{"formula": "InGa2AlO6", "sg": "R3", "xc": "DFT (PBEsol)", "calculated largest gap near EF [eV]": 2.611, "calculated E_gap (HOMO-LUMO) [eV]": 2.611}
{"formula": "GaAl2P3", "sg": "P3m1", "xc": "hybrid DFT (HSE06)", "calculated largest gap near EF [eV]": 2.304, "calculated E_gap (HOMO-LUMO) [eV]": 2.304}
{"formula": "B-Ta2O5", "sg": "C2/c", "case": "point defect N(O) (site 1 of 3), 5% N substitution", "experiment": "Ta2O5 (phase not stated): band gap = 4.0 eV (n-type)", "xc": "DFT-LDA", "calculated largest gap near EF [eV]": 2.271, "calculated E_gap (HOMO-LUMO) [eV]": 0.000}
{"formula": "Sr2HfZrO6", "sg": "Pmna", "case": "point defect Zr(Hf)^{×}, 40-atom simulation cell", "xc": "DFT (PBEsol)", "calculated largest gap near EF [eV]": 3.693, "calculated E_gap (HOMO-LUMO) [eV]": 3.693}
{"formula": "Mg4HfTiO8", "sg": "C2/m", "case": "point defect Va(O)^{×} (next to 1 Hf and 3 Mg), 28-atom simulation cell", "xc": "hybrid DFT (HSE06)", "calculated largest gap near EF [eV]": 2.917, "calculated E_gap (HOMO-LUMO) [eV]": 0.992}
{"formula": "Zn2SiO4", "sg": "I-42d", "case": "point defect Cu(i)^{×}, 28-atom simulation cell", "experiment": "undoped Zn2SiO4 (willemite, R-3): band gap = 5.4 eV", "xc": "DFT (PBE)", "calculated largest gap near EF [eV]": 1.523, "calculated E_gap (HOMO-LUMO) [eV]": 0.000}
{"formula": "zinc-blende AlAs", "sg": "F-43m", "case": "neutral Al vacancy, 32-atom cell", "experiment": "undoped AlAs (F-43m): band gap = 2.23 eV (4 K)", "xc": "hybrid DFT (HSE06)", "remark": "doubtful: the moment doesn't fit the electron count, so bands are partly filled on this k-mesh", "calculated largest gap near EF [eV]": 1.570, "calculated E_gap (HOMO-LUMO) [eV]": 0.000, "total spin magnetic moment of the cell [μB]": 0.750, "largest atomic spin magnetic moment [μB]": 0.083}
{"formula": "SnS2", "sg": "Fd-3m", "case": "point defect Va(Sn)^{×}, 48-atom simulation cell", "experiment": "undoped SnS2 (CdI2 type, berndtite, P-3m1): band gap = 2.2 eV", "xc": "HSE06@PBE", "remark": "doubtful", "calculated largest gap near EF [eV]": 0.964}
{"formula": "CdZn2STe2", "sg": "Cm", "case": "point defect Va(Te)^{×} (next to 2 Cd and 2 Zn), 36-atom simulation cell", "xc": "HSE06@PBE", "calculated largest gap near EF [eV]": 1.790, "calculated E_gap (HOMO-LUMO) [eV]": 1.790}
{"formula": "beta-LiAlH4", "case": "point defect Al(Li)^{×}, 60-atom simulation cell", "xc": "DFT (PBEsol)", "calculated largest gap near EF [eV]": 2.234, "calculated E_gap (HOMO-LUMO) [eV]": 0.953}
{"formula": "cubic perovskite CaTiO3", "case": "point defect Ti(Ca)^{×}, 40-atom simulation cell", "experiment": "undoped CaTiO3 (perovskite, Pnma): band gap = 3.5 eV (approximate)", "xc": "optB86b-vdW+U", "calculated largest gap near EF [eV]": 1.408, "calculated E_gap (HOMO-LUMO) [eV]": 0.725}
{"formula": "In2AlGaO6", "sg": "R3", "case": "point defect In(Al)^{×}, 40-atom simulation cell", "xc": "DFT (PBE)", "calculated largest gap near EF [eV]": 1.812, "calculated E_gap (HOMO-LUMO) [eV]": 1.812}
{"formula": "Sn3S4Se2", "case": "P substituting for S (site 2 of 4) in a sheet, 1 in 12", "xc": "hybrid DFT (HSE06)", "remark": "doubtful", "calculated largest gap near EF [eV]": 0.701, "total spin magnetic moment of the cell [μB]": 1}
{"formula": "Li5Cl3Br2", "sg": "R-3m", "xc": "HSEsol", "calculated largest gap near EF [eV]": 6.559, "calculated E_gap (HOMO-LUMO) [eV]": 6.559}
{"formula": "CaO", "sg": "I4/mmm", "case": "neutral Li interstitial, under +3% of biaxial strain in the (001) plane, 32-atom cell", "experiment": "undoped CaO (Fm-3m): band gap = 6.9 eV (direct, from optical data)", "xc": "DFT (r2SCAN)", "calculated largest gap near EF [eV]": 4.089, "calculated E_gap (HOMO-LUMO) [eV]": 0.000}
{"formula": "Zn3Pb5O8", "sg": "P4mm", "xc": "PBE0", "calculated largest gap near EF [eV]": 2.435, "calculated E_gap (HOMO-LUMO) [eV]": 2.435}
{"formula": "Zn7InS8", "sg": "P3m1", "case": "intermediate defect pair", "xc": "hybrid DFT (HSE06)", "remark": "doubtful: the moment doesn't fit the electron count, so bands are partly filled on this k-mesh", "calculated largest gap near EF [eV]": 2.104, "calculated E_gap (HOMO-LUMO) [eV]": 0.000, "total spin magnetic moment of the cell [μB]": 1, "largest atomic spin magnetic moment [μB]": 0.237}
{"formula": "Al4N3P", "sg": "Pm", "case": "point defect N(P)^{×}, (001) biaxial strain ε = +1.5% (indexed on the ordered crystal's axes), 32 atoms per cell", "xc": "WC", "calculated largest gap near EF [eV]": 1.131, "calculated E_gap (HOMO-LUMO) [eV]": 1.131}
{"formula": "Cd2SSe", "sg": "Pm", "xc": "PBE+D3", "calculated largest gap near EF [eV]": 0.860, "calculated E_gap (HOMO-LUMO) [eV]": 0.860}
{"formula": "Mg4Ta2Se9", "sg": "P-3c1", "xc": "WC", "calculated largest gap near EF [eV]": 0.440, "calculated E_gap (HOMO-LUMO) [eV]": 0.440}
{"formula": "β-GaSe", "case": "point defect Si(Ga), 1-in-16 replacement", "experiment": "undoped GaSe (P63/mmc): band gap = 2.0 eV", "xc": "PBE+D3(BJ)", "remark": "doubtful", "calculated largest gap near EF [eV]": 0.549}
{"formula": "Ge2PBr", "case": "two-dimensional (2D) nanosheet", "xc": "hybrid DFT (HSE06)", "calculated largest gap near EF [eV]": 1.748, "calculated E_gap (HOMO-LUMO) [eV]": 1.748}
{"formula": "MgZn3S2Se2", "sg": "P3m1", "case": "point defect In(Zn) (next to 4 Se), 1-in-12 replacement", "xc": "HSE06+D3(BJ)", "remark": "doubtful: a missing or small moment may come from starting with too little spin, or none", "calculated largest gap near EF [eV]": 2.194, "calculated E_gap (HOMO-LUMO) [eV]": 0.000, "total spin magnetic moment of the cell [μB]": 0.000, "largest atomic spin magnetic moment [μB]": 0.000}
{"formula": "WMo3S8", "sg": "Pmm2", "xc": "DFT (r2SCAN)", "calculated largest gap near EF [eV]": 0.871, "calculated E_gap (HOMO-LUMO) [eV]": 0.871}